{"formula": "Sc3PbB", "sg": "Pm-3m", "xc": "DFT-PBE", "mean atomic volume [Å³ per atom]": 21, "expt.": "volume = 19.75 Å³/atom (diffraction)"}
{"formula": "RbBr₇", "sg": "R-3m", "xc": "r2SCAN+rVV10", "mean atomic volume [Å³ per atom]": 35}